DFT results

When Cl6In2KY [R3] is calculated with PET-OMAD-S (machine-learned potential), the Hill shear modulus is 4.13 GPa, the Hill Young's modulus EH is 11.39 GPa, the C11 is 25.05 GPa, the C12 is 20.49 GPa, the C13 is 11.78 GPa and the C33 is 15.65 GPa.
We ran MACE-MPA-0 (machine-learned potential) on Al3As2In4Sb5 [R3m] and found that its Hill shear modulus is 20.06 GPa, its Hill Young's modulus EH is 52.50 GPa, its C11 is 76.77 GPa, its C12 is 31.13 GPa, its C13 is 27.39 GPa and its C33 is 86.25 GPa.
When wurtzite zinc selenide [P6_3mc] (at a pressure of 1 GPa) is calculated with PET-OMAD-S (machine-learned potential), the Hill shear modulus is 28.60 GPa, the Hill Young's modulus EH is 75.32 GPa, the C11 is 109.4 GPa, the C12 is 53.74 GPa, the C13 is 40.81 GPa and the C33 is 127.0 GPa. In experiments on ZnSe (F-43m) at ambient pressure, the shear modulus is 29.1 GPa and the Young's modulus is 67.2 GPa (polycrystal, 298 K, chemical vapour deposited).
We ran PET-OMat-S (machine-learned potential) on LaS2Sc [R3m] and found that its Hill shear modulus is 48.12 GPa, its Hill Young's modulus EH is 121.2 GPa, its C11 is 132.2 GPa, its C12 is 49.75 GPa, its C13 is 61.24 GPa and its C33 is 150.3 GPa.
We ran PET-OMat-S (machine-learned potential) on IrLaSi [P4/nmm] and found that its Hill shear modulus is 55.13 GPa, its Hill Young's modulus EH is 133.6 GPa, its C11 is 201.1 GPa, its C12 is 65.98 GPa, its C13 is 21.34 GPa and its C33 is 115.5 GPa.
We ran PET-OMAD-S (machine-learned potential) on AlNSc3 [Pm-3m] and found that its Hill shear modulus is 83.62 GPa, its Hill Young's modulus EH is 199.4 GPa, its C11 is 218.2 GPa, its C12 is 52.95 GPa, its C44 is 84.29 GPa and its ν_VRH is 0.192. In experiments on it, the Young's modulus is 249 GPa (cubic).
When Cd3HgSe2Te2 [P3m1] is calculated with PET-OMat-S (machine-learned potential), the Hill shear modulus is 13.99 GPa, the Hill Young's modulus EH is 37.38 GPa, the C11 is 57.59 GPa, the C12 is 31.02 GPa, the C13 is 25.41 GPa and the C33 is 63.53 GPa.
When BeHgS2 [Cm] is calculated with MACE-MPA-0 (machine-learned potential), the Hill shear modulus is 28.59 GPa, the Hill Young's modulus EH is 74.47 GPa, the ν_VRH is 0.302, the polycrystalline P-wave velocity is 4.172 km s⁻¹, the vt (polycrystal) is 2.221 km s⁻¹ and the Debye temperature from elastic constants is 274.0 K.
We ran PET-OMat-S (machine-learned potential) on GeNi2SiY2 [P-6m2] and found that its Hill shear modulus is 27.97 GPa, its Hill Young's modulus EH is 75.55 GPa, its C11 is 171.5 GPa, its C12 is 90.00 GPa, its C13 is 89.05 GPa and its C33 is 72.84 GPa.
When ordered LaAl0.5Ga0.5 [Amm2] is calculated with MACE-MPA-0 (machine-learned potential) (remark: doubtful: the cell is unstable against strain in DFT), the Hill shear modulus is 15.36 GPa, the Hill Young's modulus EH is 40.42 GPa, the ν_VRH is 0.316, the polycrystalline P-wave velocity is 3.241 km s⁻¹, the vt (polycrystal) is 1.682 km s⁻¹ and the Debye temperature from elastic constants is 183.2 K.
When MgSe4TeZn4 [Cm] is calculated with PET-OMAD-S (machine-learned potential), the Hill shear modulus is 22.53 GPa, the Hill Young's modulus EH is 59.49 GPa, the ν_VRH is 0.320, the polycrystalline P-wave velocity is 4.127 km s⁻¹, the vt (polycrystal) is 2.121 km s⁻¹ and the Debye temperature from elastic constants is 244.6 K.
We ran MACE-MPA-0 (machine-learned potential) on AlAs2Ga4Sb3 [Imm2] and found that its Hill shear modulus is 26.54 GPa, its Hill Young's modulus EH is 68.07 GPa, its ν_VRH is 0.282, its empirical Vickers hardness estimate is 4.008 GPa, its polycrystalline P-wave velocity is 4.188 km s⁻¹ and its vt (polycrystal) is 2.307 km s⁻¹.
When La2O3Y [P-3m1] is calculated with MACE-MPA-0 (machine-learned potential), the Hill shear modulus is 66.48 GPa, the Hill Young's modulus EH is 173.4 GPa, the C11 is 233.7 GPa, the C12 is 102.1 GPa, the C13 is 110.0 GPa and the C33 is 215.5 GPa.
We ran Stillinger-Weber (force field) on Hg4S2SeTe [Amm2] and found that its Hill shear modulus is 18.96 GPa, its Hill Young's modulus EH is 51.07 GPa, its ν_VRH is 0.347, its polycrystalline P-wave velocity is 3.177 km s⁻¹, its vt (polycrystal) is 1.538 km s⁻¹ and its Debye temperature from elastic constants is 169.9 K.
When CClO2Si [C2/m] is calculated with SevenNet-0 (machine-learned potential), the Hill shear modulus is 3.05 GPa, the Hill Young's modulus EH is 8.03 GPa, the ν_VRH is 0.316, the polycrystalline P-wave velocity is 2.630 km s⁻¹, the vt (polycrystal) is 1.365 km s⁻¹ and the Debye temperature from elastic constants is 162.8 K.
We ran PET-MAD-S 1.6 (machine-learned potential) on AlMoNbTi3 [I4/mmm] and found that its Hill shear modulus is 19.56 GPa, its Hill Young's modulus EH is 55.81 GPa, its C11 is 181.9 GPa, its C12 is 91.09 GPa, its C13 is 106.0 GPa and its C33 is 173.5 GPa.
When IrMnRhW [I-4m2] is calculated with PET-OMat-S (machine-learned potential) (remark: not the ground state), the Hill shear modulus is 131.0 GPa, the Hill Young's modulus EH is 318.6 GPa, the C11 is 275.0 GPa, the C12 is 95.88 GPa, the C13 is 151.8 GPa and the C33 is 382.0 GPa.
We ran GGA-PBEsol on Cd3HgS3Te [Cm] and found that its Hill shear modulus is 15.04 GPa, its Hill Young's modulus EH is 41.19 GPa, its ω_max(Γ) of the simulation cell is 275.2 cm⁻¹, its ν_VRH is 0.369, its polycrystalline P-wave velocity is 3.518 km s⁻¹ and its vt (polycrystal) is 1.602 km s⁻¹.
We ran PET-OMAD-S (machine-learned potential) on Al2GaInN4 [Amm2] and found that its Hill shear modulus is 84.24 GPa, its Hill Young's modulus EH is 217.3 GPa, its ν_VRH is 0.290, its empirical Vickers hardness estimate is 12.72 GPa, its polycrystalline P-wave velocity is 7.438 km s⁻¹ and its vt (polycrystal) is 4.048 km s⁻¹.
When O5Sb2Sr2 [C2/m] is calculated with MACE-MPA-0 (machine-learned potential), the Hill shear modulus is 20.77 GPa, the Hill Young's modulus EH is 52.49 GPa, the ν_VRH is 0.263, the polycrystalline P-wave velocity is 3.606 km s⁻¹, the vt (polycrystal) is 2.044 km s⁻¹ and the Debye temperature from elastic constants is 255.8 K.
We ran PET-OMAD-S (machine-learned potential) on CdKP [P-6m2] and found that its Hill shear modulus is 17.63 GPa, its Hill Young's modulus EH is 44.40 GPa, its C11 is 91.82 GPa, its C12 is 38.52 GPa, its C13 is 7.85 GPa and its C33 is 33.06 GPa.
We ran GGA-PBEsol on hexagonal potassium antimonide and found that its Hill shear modulus is 6.82 GPa, its Hill Young's modulus EH is 17.40 GPa, its C11 is 24.78 GPa, its C12 is 11.49 GPa and its C13 is 3.90 GPa.
We ran DFT-LDA on AgAuCs2Te2 [P-6m2] and found that its Hill shear modulus is 16.03 GPa, its Hill Young's modulus EH is 41.56 GPa, its C11 is 77.39 GPa, its C12 is 45.13 GPa, its C13 is 14.56 GPa and its C33 is 37.56 GPa.
When AlGaIn2S4 [P1] is calculated with PET-OMat-S (machine-learned potential), the Hill shear modulus is 9.59 GPa, the Hill Young's modulus EH is 22.91 GPa, the ν_VRH is 0.195, the polycrystalline P-wave velocity is 2.681 km s⁻¹, the vt (polycrystal) is 1.651 km s⁻¹ and the Debye temperature from elastic constants is 181.2 K.